BiCaCsCl6 in P312 | r2SCAN+rVV10 | electric field gradient Vzz at Cs: -2.24 ×10²¹ V/m² | EFG asymmetry parameter η at the Cs site: 0.00 | Cs quadrupolar coupling constant CQ (absolute value): 0.185 MHz | highest Cs NQR frequency: 0.040 MHz | electric field gradient Vzz at Ca: 0.132 ×10²¹ V/m² | EFG asymmetry parameter η at the Ca site: 0.00
InScZnS4 in Imma | r²SCAN | electric field gradient Vzz at Zn: -0.44 ×10²¹ V/m² | EFG asymmetry parameter η at the Zn site: 0.82 | Zn quadrupolar coupling constant CQ (absolute value): 1.29 MHz | highest Zn NQR frequency: 0.352 MHz | electric field gradient Vzz at Sc: 0.82 ×10²¹ V/m² | EFG asymmetry parameter η at the Sc site: 0.44
ordered Ba0.5Sr0.5Cu2 in Immm | r²SCAN | electric field gradient Vzz at Ba: -6.60 ×10²¹ V/m² | EFG asymmetry parameter η at the Ba site: 0.12 | Ba quadrupolar coupling constant CQ (absolute value): 37.7 MHz | highest Ba NQR frequency: 18.9 MHz | electric field gradient Vzz at Sr: -3.61 ×10²¹ V/m² | EFG asymmetry parameter η at the Sr site: 0.11
CuPd3Se6 in R3 | r²SCAN | electric field gradient Vzz at Cu: -0.53 ×10²¹ V/m² | EFG asymmetry parameter η at the Cu site: 0.00 | Cu quadrupolar coupling constant CQ (absolute value): 2.80 MHz | highest Cu NQR frequency: 1.40 MHz
Ga9Rh2Sr in P6/mmm | r²SCAN | electric field gradient Vzz at Sr: -0.91 ×10²¹ V/m² | EFG asymmetry parameter η at the Sr site: 0.00 | Sr quadrupolar coupling constant CQ (absolute value): 6.72 MHz | highest Sr NQR frequency: 1.12 MHz | electric field gradient Vzz at Rh: -1.22 ×10²¹ V/m² | EFG asymmetry parameter η at the Rh site: 0.00
SrSO4 in P21/c | r²SCAN | electric field gradient Vzz at Sr: 3.62 ×10²¹ V/m² | EFG asymmetry parameter η at the Sr site: 0.59 | Sr quadrupolar coupling constant CQ (absolute value): 26.7 MHz | highest Sr NQR frequency: 4.32 MHz | electric field gradient Vzz at S: 0.54 ×10²¹ V/m² | EFG asymmetry parameter η at the S site: 0.79 [experimental value: SrSO4 (Pnma): field gradient asymmetry = 0.7 (for Sr, by solid-state NMR, on a powder), quadrupole coupling = 28.3 MHz (for Sr, for ⁸⁷Sr, by solid-state NMR, on a powder), field gradient asymmetry = 0.84 (for S, give or take 0.1, by solid-state NMR)]
stannite SnMgCu2S4 | r²SCAN | electric field gradient Vzz at Cu: -0.52 ×10²¹ V/m² | EFG asymmetry parameter η at the Cu site: 0.00 | Cu quadrupolar coupling constant CQ (absolute value): 2.75 MHz | highest Cu NQR frequency: 1.37 MHz | electric field gradient Vzz at Mg: 0.21 ×10²¹ V/m² | EFG asymmetry parameter η at the Mg site: 0.00
Ti3Ta in Imm2 | r²SCAN | electric field gradient Vzz at Ta: 12.8 ×10²¹ V/m² | EFG asymmetry parameter η at the Ta site: 0.14 | Ta quadrupolar coupling constant CQ (absolute value): 981 MHz | highest Ta NQR frequency: 210 MHz
BiBa4S2 in Cmcm | r2SCAN+rVV10 | electric field gradient Vzz at Bi: -31.1 ×10²¹ V/m² | EFG asymmetry parameter η at the Bi site: 0.46 | Bi quadrupolar coupling constant CQ (absolute value): 317 MHz | highest Bi NQR frequency: 52.0 MHz | electric field gradient Vzz at S: 0.92 ×10²¹ V/m² | EFG asymmetry parameter η at the S site: 0.63
Hf2CrLi2S6 in C2/m | r²SCAN | electric field gradient Vzz at Li: 0.01 ×10²¹ V/m² | EFG asymmetry parameter η at the Li site: 0.02 | Li quadrupolar coupling constant CQ (absolute value): 0.0099 MHz | highest Li NQR frequency: 0.005 MHz | electric field gradient Vzz at Cr: 6.19 ×10²¹ V/m² | EFG asymmetry parameter η at the Cr site: 0.31
RuY2Si2 in P4/mbm | r²SCAN | electric field gradient Vzz at Y: 1.04 ×10²¹ V/m² | EFG asymmetry parameter η at the Y site: 0.19 | electric field gradient Vzz at Ru: 7.39 ×10²¹ V/m² | EFG asymmetry parameter η at the Ru site: 0.00 | Ru quadrupolar coupling constant CQ (absolute value): 82.2 MHz | highest Ru NQR frequency: 24.7 MHz
ordered PbI1.5Br0.5 in P6_3mc | r2SCAN+rVV10 | electric field gradient Vzz at Br: -4.16 ×10²¹ V/m² | EFG asymmetry parameter η at the Br site: 0.00 | Br quadrupolar coupling constant CQ (absolute value): 31.0 MHz | highest Br NQR frequency: 15.5 MHz